Computed values

GGA-PBEsol predicts that B2 cesium bromide (remark: doubtful) has a hole effective mass (harmonic mean over directions) of 1.029 m0.
GGA-PBEsol gives cubic perovskite barium zirconate a Debye temperature from elastic wave velocities of 534.7 K. Experimentally, it has a Debye temperature of 544 K (from elastic constants, ultrasonic pulse echo).
SevenNet-l3i5 (machine-learned potential) predicts that Ga2InAs3 (P63mc) has a G_VRH of 26.20 GPa, an E_VRH of 67.27 GPa, an elastic tensor component C11 of 87.56 GPa, an elastic tensor component C12 of 34.02 GPa, an elastic tensor component C13 of 31.92 GPa and an elastic tensor component C33 of 96.24 GPa.
PBE+U gives Lu2Mn2O7 (Fd-3m) a net spin moment of 0.55 Bohr magnetons per atom. As measured, Lu2Mn2O7 (Fd-3m) has a saturation moment per atom of 0.4727 μB (powder, 5 K, magnetization versus field).
GGA-PBEsol predicts that MgZnO2 (P3m1) (remark: without LO-TO splitting) has a highest phonon wavenumber at q = 0 (without LO–TO splitting) of 535 cm⁻¹.
PBE+D3 predicts that InAuNF (R3m) has a density of states within about 0.2 eV of the Fermi energy of 0.333 states/eV per atom and an avg. Fermi velocity vF of 1.853 10⁵ m/s.
GGA-PBEsol gives Ni3CoSi8 (C2/m) (uniaxial [010] strain of +1%) an average volume per atom of 12.8 Å³/atom.
rev-vdW-DF2 predicts that PbCsFBr2 (P4/mmm) (uniaxially strained by -2.25% along [110], zero transverse strain) has a hole effective mass (harmonic mean over directions) of 0.207 m0, a strain energy of 1.978 meV atom⁻¹ and a uniaxial stress σ (positive in tension) of -0.798 GPa.